Calculated properties

crystal & symmetry & case & theory & average volume per atom [A^3/atom] & measured \\
\hline
ZnSiO3 & C2/m & +2% uniaxial strain along [010] & r²SCAN & 9.6 & unstrained ZnSiO3 (C2/c): volume 11.05 Å³/atom (diffraction) \\
CNNbTa & No. 8 & -2.4% uniaxial strain along [100] & PET-MAD-S 1.6 (machine-learned potential) & 11.1 & - \\
C₃GeSi₃Sn & No. 8 & +1% uniaxial strain along [100] & PET-MAD-S 1.6+D3(BJ) (machine-learned potential) & 13.7 & - \\
tungsten(VI) oxide & No. 57 & - & GGA-PBEsol & 13.9 & WO3 (P21/c): volume 13.24 Å³/atom (diffraction) \\